Simulation summary

- GaAl2N3 (P3m1), +1% biaxial strain in the (0001) plane, other dimensions held: GGA-PBE electron effective mass 0.26 mₑ
- tetragonal Pb2ZrSnO6 (P4/mmm): GGA-PBE formation energy per atom -1.90 eV per atom
- rhombohedral GeSi5N8 (R-3m), -3% biaxial strain in the (0001) plane: GGA-PBEsol (remark: without LO-TO splitting) maximum zone-center phonon frequency (no LO-TO splitting) 1007 cm-1
- tetragonal CoRhAl2 (P4/mmm), at 12 GPa: GGA-PBEsol total magnetic moment per atom 0.04 Bohr magnetons per atom
- rhombohedral CsAuF2 (R-3m): GGA-PBE formation energy per atom -1.35 eV per atom
- orthorhombic CsNaCd8Bi6 (Pmmm), +0.75% biaxial strain in the (001) plane: PET-OMat-S (machine-learned potential) total energy per atom referenced to zero strain 0.222 meV/atom, mean biaxial stress (tension positive) 0.140 GPa
- tetragonal Ba2AlTaO6 (barium aluminum tantalate) (P4/mmm), +2% biaxial strain in the (001) plane, other dimensions held: RPBE (remark: doubtful) directional harmonic mean hole mass ⟨1/mh*⟩⁻¹ 1.398 mₑ
- GaAlSb2 (R3m), -1% biaxial strain in the (0001) plane: LDA volume per atom 27.7 Å³/atom
- orthorhombic ZnB4In (Pmmm): GGA-PBEsol volume per atom 10.0 Å³/atom
- orthorhombic NiAl3 (nickel trialuminide) (Cmmm): GGA-PBE DOS within ~0.2 eV of EF 0.411 states/eV per atom, isotropically averaged Drude plasma energy 6.593 eV, direction-averaged ρλ 8.990 10⁻¹⁶ Ω m²
- trigonal Fe2Ni (P-3m1): GGA-PBE lattice parameter along the a axis 4.028 angstrom, cell length c 2.461 angstrom, crystal density 8.180 g/cm^3, mean nearest-neighbor separation 2.453 angstrom, minimum first-shell distance around Ni 2.461 angstrom, longest center-to-vertex distance in the Ni coordination polyhedron 2.476 angstrom
- cubic Au2Bi (Fd-3m): PET-MAD-S 1.6 (machine-learned potential) formation energy per atom 0.02 eV per atom
- HfZrSiPd (Pm): r²SCAN volume per atom 18.3 Å³/atom
- tetragonal TaSbO5 (I4mm): GGA-PBEsol electron effective mass 0.94 mₑ
- orthorhombic MoAg (Cmmm), -0.8% biaxial strain in the (100) plane: GGA-PBEsol volume per atom 15.7 Å³/atom
- cubic boron monoarsenide (F-43m): r²SCAN directional harmonic mean hole mass ⟨1/mh*⟩⁻¹ 0.218 mₑ
- GeSb2Se4, 2D sheet: LDA (remark: doubtful) E_vac − E_CBM 4.80 eV
- Ti (P6/mmm): LAK volume per atom 17.7 Å³/atom; vs observed: Ti (P63/mmc): volume 17.66 Å³/atom (diffraction)
- trigonal TaSiC2 (P3m1), +1% biaxial strain in the (0001) plane: PET-OMAD-S (machine-learned potential) total energy per atom referenced to zero strain 2.789 meV/atom, mean biaxial stress (tension positive) 3.633 GPa
- monoclinic Ga7AlP6Sb2 (Pm): GGA-PBEsol (remark: doubtful: the gap is so narrow that the bands may be crossed or inverted) calculated bandgap energy 0.02 eV
- triclinic MgCdZnO3 (P1), P1 order with 53% unlike pairs: GGA-PBEsol volume per atom 13.2 Å³/atom
- trigonal ReWS3Se (P3m1): PBE+D3(BJ) volume per atom 18.0 Å³/atom
- monoclinic TiSi2O6 (C2), -2.4% biaxial strain in the (001) plane, other dimensions held: rigid-ion Morse (force field) total energy per atom referenced to zero strain 3.717 meV/atom, mean biaxial stress (tension positive) -1.811 GPa
- triclinic LiCuMn2O4 (P-1), -3.6% biaxial strain in the (001) plane: GGA-PBE total magnetic moment per atom 1.00 Bohr magnetons per atom